With HSE06, we obtain for Ag3MgF6 (space group P21/c) a theoretical least direct gap of 1.66 eV and a theoretical band gap with spin-orbit coupling of 1.56 eV. With r²SCAN, we obtain for SrCuO2 (space group Cmcm) a theoretical least direct gap of 1.14 eV. Measurements on it find a band gap of 1.42 eV (single crystal, 300 K, polarized absorption). With r²SCAN, we obtain for ScZr2Bi (space group I-4) a density of 7.44 g/cm³, an energy above competing phases of 67 meV/atom, a cohesive energy of 4.81 eV/atom and a states at Fermi level of 0.84 per eV per atom. With r²SCAN, we obtain for chalcopyrite zinc silicon arsenide (space group I-42d) a lattice thermal conductivity along a at 300 K by the Boltzmann equation in r2SCAN of 22.65 W/(m K), a lattice thermal conductivity along b at 300 K by the Boltzmann equation in r2SCAN of 22.65 W/(m K), a lattice thermal conductivity along c at 300 K by the Boltzmann equation in r2SCAN of 20.78 W/(m K), a free path beyond which half of the heat is carried at 300 K by the Boltzmann equation in r2SCAN of 255.2 nm, a mean lattice thermal conductivity with one isotope of each element at 300 K by the Boltzmann equation in r2SCAN of 22.90 W/(m K) and a share of the heat-carrying phonons' scattering that is by four-phonon collisions at 300 K by the Boltzmann equation in r2SCAN of 9.6 %. Measurements on ZnSiAs2 (I-42d) find a thermal conductivity of 0.14 W/(cm K) (300 K). With r²SCAN, we obtain for MgAs2 (space group C2/m) a volume of 21 Å³ per atom. Calculations on Ca(BrO3)2·H2O (space group P21/c) with r2SCAN0 yield a net moment of 0.0 μB per atom. With r2SCAN+rVV10, we obtain for the (041) surface of Ca2LaIr (space group Cmcm) a surface energy of 0.7 J/m². Calculations on zirconium tin carbide MAX phase (space group P63/mmc) with r²SCAN yield an energy of formation of -0.9 eV per atom. Calculations on AuNaTe (space group P63/mmc) with r²SCAN yield an energy of formation of -0.6 eV per atom. With Boltzmann equation in the hybrid HSE06, with Mg's mass set to 65.4, we obtain for Mg3ZnS4 (space group P-43m) (temperature: 300, mass of: Mg, mass: 65.4) a mean lattice thermal conductivity at 300 K by the Boltzmann equation in HSE06, with one element's mass changed of 24.83 W/(m K), a lattice thermal conductivity in its best direction at 300 K by the Boltzmann equation in HSE06, with one element's mass changed of 24.83 W/(m K), a lattice thermal conductivity in its worst direction at 300 K by the Boltzmann equation in HSE06, with one element's mass changed of 24.83 W/(m K), a ratio of the best direction's lattice thermal conductivity to the worst's at 300 K by the Boltzmann equation in HSE06, with one element's mass changed of 1.00, a mean lattice thermal conductivity with one isotope of each element at 300 K by the Boltzmann equation in HSE06, with one element's mass changed of 26.70 W/(m K) and a mean width of the phonons, as a share of their frequency, at 300 K by the Boltzmann equation in HSE06, with one element's mass changed of 1.50 %. Calculations on cubic Rb2GeF6 (space group Fm-3m) with HSE06 yield a theoretical band gap of 8.6 eV. Calculations on a (10-10) slab of Cd7MgO8 (space group P3m1) with r²SCAN yield a surface energy of 0.9 J/m². Calculations on GaNaO6Si2 clinopyroxene with r²SCAN yield a lattice thermal conductivity in its best direction at 300 K by the Boltzmann equation in r2SCAN of 9.30 W/(m K). Calculations on rhombohedral praseodymium aluminate with r2SCAN+rVV10 (remark: 4f moments left out) yield a net moment of 0.0 μB per atom. With derived from AMSET without the carriers' screening of phonons (r2SCAN's bands fitted to HSE06's, with spin-orbit coupling), and from the phonons' Boltzmann equation (r2SCAN+rVV10), we obtain for chalcopyrite MgP2Sn a peak figure of merit with electrons at 900 K for the lattice scaled from 300 K of 0.432. Calculations on ZrCuSiAs-type AsLaOZn with r²SCAN yield a lattice thermal conductivity along a at 300 K by the Boltzmann equation in r2SCAN of 7.67 W/(m K), a lattice thermal conductivity along b at 300 K by the Boltzmann equation in r2SCAN of 7.67 W/(m K), a lattice thermal conductivity along c at 300 K by the Boltzmann equation in r2SCAN of 3.18 W/(m K), a free path beyond which half of the heat is carried at 300 K by the Boltzmann equation in r2SCAN of 22.2 nm, a mean lattice thermal conductivity with one isotope of each element at 300 K by the Boltzmann equation in r2SCAN of 6.22 W/(m K) and a share of the heat-carrying phonons' scattering that is by four-phonon collisions at 300 K by the Boltzmann equation in r2SCAN of 6.8 %.